Computed values

| Compound | Space group | Theory | Remark | Result | observed |
|---|---|---|---|---|---|
| Ba2CrOsO6 | Fm-3m | PBE | - | enthalpy of formation -2.1 eV per atom | - |
| YbBiO4 | I41/a | HSE06 | - | computed energy gap 2.5 eV | - |
| Th(SO4)2 | I-4m2 | r²SCAN | - | electronic part of the relative permittivity at the r²SCAN level 2.93 | - |
| TlAsO3 | Pbcm | PBE | - | magnetic moment 0.0 μB per atom | - |
| NaFe2O3 | P21 | r²SCAN+U | the magnetic order is undecided | maximum local magnetic moment 3.90 μ_B; magnetic polarization J 0.18 T; energy of the lowest non-ferromagnetic order relative to the ferromagnetic state -50 meV per magnetic atom | - |
| Rb2Co3As2O9 | C2 | r²SCAN | - | computed energy gap 0.9 eV | - |
| KSbS2 | C2/c | HSEsol | - | computed smallest direct gap 2.18 eV; density 3.27 g/cm3; signed distance to the hull of all other phases (positive above) -31 meV/atom | band gap = 1.67 eV (polycrystal, 300 K, database entry flagged as not calculated), density = 3.19 g/cm³ (direct density measurement) |
| MnFe2Al5 | I4/mmm | r²SCAN | - | density 4.65 g/cm3; signed distance to the hull of all other phases (positive above) 60 meV/atom; E_coh 4.03 eV per atom; total density of states (TDOS) at EF 0.49 per eV per atom | - |
| Ti3VFe5Al | R-3m | r²SCAN | - | density 6.84 g/cm3; signed distance to the hull of all other phases (positive above) 21 meV/atom; E_coh 4.80 eV per atom; total density of states (TDOS) at EF 0.10 per eV per atom | - |
| ScTc2Si | Cmcm | r²SCAN | - | computed energy gap 0.0 eV | - |
| IrPS | P213 | r²SCAN | - | magnetic moment 0.0 μB per atom | - |
| Li2PdO3 | C2/m | r²SCAN | - | density 5.18 g/cm3; signed distance to the hull of all other phases (positive above) -82 meV/atom; E_coh 4.07 eV per atom | - |
| CuCr2Se4 | C2/m | r²SCAN+rVV10 | - | density 6.10 g/cm3; signed distance to the hull of all other phases (positive above) 69 meV/atom; E_coh 3.84 eV per atom; total density of states (TDOS) at EF 0.38 per eV per atom | CuCr2Se4 (spinel, Fd-3m): density = 5.818 g/cm³ (ceramic, X-ray density) |
| Cs3RhTl2Pb2 | P4/mmm | r²SCAN | - | V/N 48 Å^3/atom | - |
| LiY2TeBr5 | P1 | rev-vdW-DF2 | - | density 5.03 g/cm3; signed distance to the hull of all other phases (positive above) 93 meV/atom | - |
| TlFeO2 | R-3c | r²SCAN+rVV10 | - | V/N 16 Å^3/atom | - |